Simulation summary

| formula | space group | case | method | remark | result | experimental value |
|---|---|---|---|---|---|---|
| LaO(O2) | C2/m | - | r2SCAN | - | electronic permittivity 8.20 | - |
| monoclinic Co2MgO4 | P2/m | - | r2SCAN | - | share of the positive part of the expansion at 300 K that modes with a negative Grüneisen parameter cancel, by r2SCAN 0.00 %; mean linear thermal expansion at 300 K in the full quasi-harmonic approximation by r2SCAN 7.5 10⁻⁶/K | - |
| Ti7O9N2 | C2/m | - | r2SCAN | - | least plasma energy over polarisations 1.25 eV; ratio of the second-greatest to the greatest of the three principal plasma energies 0.51; share of sunlight that a flat surface absorbs 60 %; transmittance of daylight through a film 200 nm thick 3 %; plasmonic quality −ε1/ε2 at 555 nm 0.00; reflectance at 555 nm 19 % | - |
| monoclinic MoCrO6 | P21/c | - | r2SCAN | - | volume 15.1 Å³/atom | - |
| BaMgMo3O8 | P63mc | (10-13) surface | r2SCAN | may be polar | surface energy 1.07 J/m2 | - |
| ReBr3 | R-3m | - | Meep, on r2SCAN with the gap of HSE06 | - | wire-grid extinction ratio at 193 nm 24.0 dB; wire-grid transmittance at 193 nm 30 % | - |
| tetragonal La3Si6N11 | P4bm | - | r2SCAN | - | volume 12.6 Å³/atom | volume = 12.59 Å³/atom (293 K, diffraction) |
| rhombohedral Ti3Li2N4 | R-3m | - | r2SCAN | - | shear modulus 150 GPa; Young's modulus 351 GPa | - |